Crystal & Space group & Theory & Result & measured \\
\hline
BaInAlF6 & P3m1, No. 156 & r²SCAN shifted to the HSE06 gap & refractive index at long wavelengths 1.69; electronic permittivity 2.87; refractive index at 589 nm 1.73; birefringence at long wavelengths 0.026; birefringence at 589 nm 0.028; Abbe number 28 & - \\
α-PbCl2-type manganese(II) fluoride & - & r²SCAN+U shifted to the HSE06 gap & refractive index at long wavelengths 1.59; electronic permittivity 2.52; refractive index at 589 nm 1.60; birefringence at long wavelengths 0.005; birefringence at 589 nm 0.005; Abbe number 73 & MnF2 (P42/mnm): size of the birefringence = 0.029 (at 632 nm); MnF2 (rutile, P42/mnm): refractive index = 1.476 (single crystal), electronic permittivity = 2.25 (single crystal, along c, infrared reflectivity) \\
CdMnO3 & R-3, No. 148 & r²SCAN+U shifted to the HSE06 gap & refractive index at long wavelengths 2.40; electronic permittivity 5.75; refractive index at 589 nm 2.55; birefringence at long wavelengths 0.077; birefringence at 589 nm 0.093; Abbe number 11 & - \\
K2NaSbSe4 & I-42m, No. 121 & r²SCAN+rVV10 shifted to the HSE06 gap & refractive index at long wavelengths 2.26; electronic permittivity 5.11; refractive index at 589 nm 2.45; birefringence at long wavelengths 0.072; birefringence at 589 nm 0.104; onset of direct absorption at 1 per μm 2.83 eV & - \\
SrMgAsBr & R-3m, No. 166 & r²SCAN+rVV10 shifted to the HSE06 gap & refractive index at long wavelengths 2.31; electronic permittivity 5.32; refractive index at 589 nm 2.48; birefringence at long wavelengths 0.044; birefringence at 589 nm 0.083; onset of direct absorption at 1 per μm 3.06 eV & - \\
Ti5O9 & P1, No. 1 & r²SCAN+U shifted to the HSE06 gap & refractive index at long wavelengths 2.68; electronic permittivity 7.16; refractive index at 589 nm 2.26; birefringence at long wavelengths 0.336; birefringence at 589 nm 0.250; onset of direct absorption at 1 per μm 1.22 eV & - \\
Sr2MnSbO6 & I4/m, No. 87 & r²SCAN+U shifted to the HSE06 gap & refractive index at long wavelengths 2.06; electronic permittivity 4.25; refractive index at 589 nm 2.17; birefringence at long wavelengths 0.039; birefringence at 589 nm 0.004; onset of direct absorption at 1 per μm 2.82 eV & - \\
RbGaMo2O8 & P-3m1, No. 164 & r²SCAN shifted to the HSE06 gap & refractive index at long wavelengths 1.83; electronic permittivity 3.36; refractive index at 589 nm 1.87; birefringence at long wavelengths 0.030; birefringence at 589 nm 0.032; Abbe number 31 & - \\